Task: estimate the PBEsol result for the CdHg4S2Se3(100) surface in I-4m2 (4.3 Å film).
Answer: electron affinity χ 4.2 eV

Q: What does MS-PBEl give for KAg3ZrSeS3 in R3m?
A: The formation energy per atom is -0.8 eV/atom.

Q: What does LDA give for the (110) facet of Hf2TaIr intermetallic in P4/mmm (9.2 Å film) (remark: doubtful: it includes the strain energy of another functional's geometry)?
A: The surface energy is 2.4 J m-2.

Task: estimate the r2SCAN result for FePt2Ni intermetallic in P4mm.
Answer: DOS within ~0.4 eV of E_F 0.830 states/eV per atom, spin polarization ratio near the Fermi energy -49.78 % and maximum local spin moment 3.276 μB

Task: estimate the r2SCAN result for Ta11Nb intermetallic in Cmmm.
Answer: mean atomic volume 18 Å^3/atom

Task: estimate the r2SCAN result for Au3Ag7 intermetallic in C2/m.
Answer: mean atomic volume 17 Å^3/atom

Task: estimate the r2SCAN result for the (11-20) facet of Ta2W3Mo4 intermetallic in P-3m1 (6.7 Å film).
Answer: surface energy 3.3 J m-2

Task: estimate the optB88-vdW result for Ga13Pb2As12Sb3 in Cm (far pair) (remark: doubtful: it includes the strain energy of another functional's geometry).
Answer: E_int of the pair (< 0 for attraction) 0.185 eV

Q: What does vdW-DF2 give for a (001) surface slab of RbAgS3 (rubidium silver sulfide) (about 10 Å thick (on the ordered crystal's own axes), with Te for the outermost S)?
A: The electron affinity χ is 3.7 eV.

Task: estimate the rev-vdW-DF2 result for Ba4Te3SeS4 in Cm.
Answer: formation energy per atom -1.4 eV/atom

Q: What does PET-OMat-S (machine-learned potential) give for zinc-blende FeN in F-43m?
A: The mean atomic volume is 9 Å^3/atom.
As measured, FeN (F-43m) has a volume of 9.99 Å³/atom (diffraction).

Task: estimate the r2SCAN result for V_Ge[0] (site 5 of 5) in SnGe7 (tin germanide) in C2/m (32-atom cell, Ge-rich) (remark: doubtful: a label or description may not fit the structure that was computed).
Answer: ΔE_f 2.1 eV